Simulation summary

Within r²SCAN+rVV10, W₂S₃Te [P3m1] (under uniaxial strain of -1% in the [11-20] direction) is found to have a strain energy of 1.363 meV/atom and an axial stress under uniaxial loading (tensile positive) of -2.237 GPa. Within PBEsol, InYSc₆O₁₂ [R-3] is found to have an E_f of -3.3 eV/atom. Sc₂MgGeO₆ [P-3m1] (biaxially strained by -1.6% in the (0001) plane) was studied in GAM, where its volume equals 13 A^3/atom. Within HSE06, Al₂BAs₃ [P3m1] is found to have a calculated smallest valence-to-conduction band gap at the same k-point of 1.213 eV. In the lab, Sc2Se3 (Fddd) shows a band gap of 2.13 eV. Sc2Se3 [R-3c] was studied in HSE06, where its calculated smallest valence-to-conduction band gap at the same k-point equals 2.145 eV, its hole effective mass mh* harmonically averaged over directions equals 0.320 m_0, its VRH shear modulus G equals 32.60 GPa, its Hill Young's modulus EH equals 84.95 GPa, its elastic modulus C11 equals 109.0 GPa and its elastic modulus C12 equals 51.21 GPa. NbInO2 [R-3m] was studied in RPA@r²SCAN, where its E_f equals -1.8 eV/atom. Within PBEsol, Al₂RhRu₃Ti₂ [I-4m2] is found to have a compression modulus of 227 GPa. Within PBEsol, Zn₃Cd₄S₅Te₂ [R3m] is found to have an E_f of -0.5 eV/atom. InGeAlTe₃ [P3m1] was studied in PBEsol, where its Poisson's ratio (Voigt–Reuss–Hill average) equals 0.296, its longitudinal acoustic velocity (polycrystalline average) equals 3.381 km s⁻¹, its polycrystalline transverse sound velocity equals 1.821 km s⁻¹ and its θD^el equals 202.2 K. Within r2SCAN, AlGa₄Sb₅ [I-4] is found to have a me* of 0.04 m_0. InSc₂BN₄ [Pm] was studied in PBE0, where its softest optical mode frequency at q = 0 (negative if unstable) equals -563.7 cm-1. Within r2SCAN, tantalum monophosphide (TaP) [I4₁md] is found to have an E_f of -1.0 eV/atom. Mg3ZnAg2 [P4/mmm] was studied in HSE06, where its N(E) within ~0.2 eV of EF equals 0.248 states/eV per atom, its VRH shear modulus G equals 26.51 GPa, its Hill Young's modulus EH equals 69.23 GPa, its elastic modulus C11 equals 67.76 GPa, its elastic modulus C12 equals 55.52 GPa and its elastic modulus C13 equals 51.19 GPa. NiGe3Se2Te2 [Cm] was studied in PBEsol, where its theoretical density equals 6.779 g/cc, its avg. NN distance rNN equals 2.634 angstrom, its lattice constant a equals 12.88 angstrom, its unit-cell edge length b equals 3.917 angstrom, its length of lattice vector c equals 6.813 angstrom and its conventional-cell β equals 100.6 deg. Within r2SCAN, GaSc₃N₄ [Cmmm] (biaxially strained by -1.5% in the (010) plane) is found to have a lattice constant a of 6.140 angstrom, a unit-cell edge length b of 9.123 angstrom, a length of lattice vector c of 3.095 angstrom, a theoretical density of 4.992 g/cc, an avg. NN distance rNN of 2.166 angstrom and a shortest Ga nearest-neighbour distance of 2.127 angstrom. Within PET-OMat-S (machine-learned potential), IrTaSi [F-43m] is found to have a VRH shear modulus G of 74.82 GPa, a Hill Young's modulus EH of 200.2 GPa, an elastic modulus C11 of 285.0 GPa, an elastic modulus C12 of 165.5 GPa, an elastic modulus C44 of 86.95 GPa and a Poisson's ratio (Voigt–Reuss–Hill average) of 0.338. Within SevenNet-l3i5 (machine-learned potential), dimanganese phosphide (Mn₂P) [P4/nmm] (lattice fixed to that of Mn₂As) (remark: without LO-TO splitting) is found to have a highest Γ-point phonon frequency of 353 cm-1. Measurements on Ga3Rh (P42/mnm) find a formation enthalpy of -0.465 eV per atom (by direct synthesis calorimetry). Ga₃Rh [Pm-3m] was studied in PET-OMat-S (machine-learned potential), where its E_f equals -0.2 eV/atom. SnLa₂MgO₆ [R-3] was studied in HSE06, where its calculated bandgap equals 6.0 eV. Within PET-OMAD-S+D3(BJ) (machine-learned potential), Ba4MgSe5 [R-3m] is found to have an E_f of -1.9 eV/atom. Within HSE06, InBaO₆I [P312] is found to have a calculated smallest valence-to-conduction band gap at the same k-point of 4.267 eV. Within r²SCAN+D3(BJ)-ATM, BiZnI [Cmcm] (under uniaxial strain of +1.6% in the [001] direction) is found to have a strain energy of 1.094 meV/atom and an axial stress under uniaxial loading (tensile positive) of 0.597 GPa. ZnRhTi [C2/c] was studied in r2SCAN, where its N(E) within ~0.2 eV of EF equals 0.580 states/eV per atom. BiInNi₂Ti₂ [I-42d] was studied in PBEsol, where its θD^el equals 346.9 K.